DFT results

Task: estimate the DFT-PBE result for a gallium dopant on an iron site in tetragonal FeCoNi in I4mm (1/9 substitution).
Answer: density of electronic states g(E) within roughly 0.4 eV on either side of the Fermi level 1.074 states/eV per atom, spin polarization ratio near the Fermi energy -59.21 %, total spin moment per cell 40.42 μB and largest on-site spin moment 2.598 μB

Q: What does DFT-PBE give for the tetragonal ordered In0.8Ga0.2Sb(100) surface in I-4m2 (9.3 Å thick film)?
A: The surface energy γ is 0.36 J/m2.

Task: estimate the DFT-r2SCAN result for the matlockite-type BaFCl(100) surface in P4/nmm (4.3 Å thick film).
Answer: surface energy γ 0.40 J/m2

Q: What does DFT-r2SCAN give for a neutral arsenic self-interstitial in lautite (CuAsS) in Pnma (supercell size: 24 atoms) (remark: doubtful)?
A: The density of electronic states g(E) within roughly 0.4 eV on either side of the Fermi level is 0.182 states/eV per atom.

Q: What does DFT-PBEsol give for a neutral cesium vacancy in cubic perovskite CsCdF3 in Pm-3m (supercell size: 40 atoms) (remark: doubtful)?
A: The total spin moment per cell is 0.229 μB and the largest on-site spin moment is 0.008 μB.

Task: estimate the RPBE result for the trigonal RhCo2(10-10) surface in P-3m1 (11.3 Å thick film).
Answer: theoretical bandgap energy 0.00 eV

Experiment gives NiSi (Pnma) a formation enthalpy of -86.3 kJ/mol.
Q: What does DFT-PBE give for orthorhombic NiSi in Pnma?
A: The ΔEf is -0.49 eV/atom.

Task: estimate the DFT-PBEsol result for the tetragonal CoPdNi(110) surface in I4mm (3.7 Å thick film).
Answer: average nearest-neighbor distance ⟨dNN⟩ 2.351 Å, film thickness (nucleus to nucleus) 1.995 Å and shortest interatomic distance 2.270 Å